Calculated properties

SnCuO2 in P4mm, sheet, 3 layers by optB86b-vdW+U => calculated band gap E<sub>g</sub> 0.00 eV
cubic TiSrO<sub>3</sub> in Pm-3m by DFT-HSE06 => calculated band gap E<sub>g</sub> 3.25 eV [observed: band gap = 3.2 eV (298 K)]
AlGaO<sub>3</sub> in R3c, (11-20) surface, 9.8 Å thin film by HSE06@PBE => calculated band gap E<sub>g</sub> 3.97 eV [observed: AlGaO3 (alloy, R-3c): band gap = 6.45 eV (film, XPS energy-loss onset)]
GaIn<sub>3</sub>O<sub>6</sub> in R3 by DFT-HSE06 => calculated band gap E<sub>g</sub> 2.99 eV
ZnMgSe<sub>2</sub> in P3m1 by DFT-PBEsol => calculated band gap E<sub>g</sub> 1.45 eV
HfTaS2Se2 in P2/m by PBE+D3(BJ) => calculated band gap E<sub>g</sub> 0.00 eV
TiZrO<sub>4</sub>, (100) slab, ~10 Å thick by DFT-r2SCAN => calculated band gap E<sub>g</sub> 2.77 eV
GaN, (110) slab, ~10 Å thick by HSE06@PBE => calculated band gap E<sub>g</sub> 2.77 eV
ScYO<sub>3</sub> in P2<sub>1</sub>/m, (010) surface, 7.5 Å thin film by DFT-HSE06 => calculated band gap E<sub>g</sub> 4.49 eV [observed: ScYO3 (amorphous): band gap = 6.0 eV (film)]
Ru<sub>2</sub>NbTi in Fm-3m, (110) surface, 8.7 Å thin film by optB88-vdW => calculated band gap E<sub>g</sub> 0.00 eV
SiGe in C2/m, (001) surface, 6.7 Å layer with hydrogen surface passivation by HSE06@PBE => calculated band gap E<sub>g</sub> 2.20 eV [observed: Si0.5Ge0.5 (alloy, amorphous): optical gap = 1.43 eV (film, hydrogenated a-Si,Ge:H, about 50 at.% Ge, magnetron sputtered, Tauc plot)]
ScInN2 in P4/mmm, (110) surface, 11.5 Å film by DFT-HSE06 (remark: doubtful: the step to a band edge, which was taken from another method's bands, may not hold here) => calculated band gap E<sub>g</sub> 0.82 eV
Co in Fm-3m, (110) surface, 7.5 Å thin film by DFT-r2SCAN => calculated band gap E<sub>g</sub> 0.00 eV [observed: bulk Co (A1, Fm-3m): band gap = 0 eV (metallic, no gap)]
Na8Se3S in Pm-3m by DFT-PBEsol => calculated band gap E<sub>g</sub> 2.08 eV
Cu<sub>2</sub>AgPt in Pmm2, (110) surface, 8.8 Å thin film by DFT-r2SCAN => calculated band gap E<sub>g</sub> 0.00 eV
ScS, (110) slab, roughly 11 Å in thickness, outermost Sc sites occupied by Lu by DFT-PBEsol => calculated band gap E<sub>g</sub> 0.00 eV